First-principles data

- PbSb₂O₆ [P3̄1m, No. 162], +0.8% biaxial strain in the (10-10) plane: r²SCAN cell volume per atom 15 Å3/atom [observed: unstrained PbSb2O6 (P-31m): volume 14.49 Å³/atom (diffraction)]
- HfV₃N₄ [Pm3̄m, No. 221]: PET-OMAD-S (machine-learned potential) cell volume per atom 9 Å3/atom
- Zn2STe [P-4m2], -2.25% biaxial strain in the (110) plane: Stillinger-Weber (force field) cell volume per atom 24 Å3/atom
- ZrGe₂SiS₈ [C2/m, No. 12]: SevenNet-0 (machine-learned potential) (remark: doubtful: it relaxed to a cell whose proportions differ from the given one's by over 8%) cell volume per atom 21 Å3/atom
- V₄Au₅ [I4/mmm, No. 139]: PBEsol cell volume per atom 15 Å3/atom
- ZrTiWSi₆ [P2, No. 3], +1.5% biaxial strain in the (001) plane: PET-OMAD-S (machine-learned potential) cell volume per atom 15 Å3/atom
- HfVO₄ [Cmmm, No. 65], +1.5% biaxial strain in the (001) plane: PBEsol cell volume per atom 11 Å3/atom
- ScAlO₃ [R3c, No. 161]: PBEsol cell volume per atom 10 Å3/atom [observed: ScAlO3 (Pnma): volume 9.30 Å³/atom (293 K, diffraction)]
- NiCu₂ [I4/mmm, No. 139]: MACE-MPA-0 (machine-learned potential) cell volume per atom 12 Å3/atom
- Al₂NP [P4̄m2, No. 115], +2.4% biaxial strain in the (110) plane: r²SCAN cell volume per atom 15 Å3/atom
- CuMn₇C₂ [P4/mmm, No. 123]: PET-OMat-S (machine-learned potential) cell volume per atom 11 Å3/atom
- PbCr₄O₉ [P2/c, No. 13]: PBE+U cell volume per atom 11 Å3/atom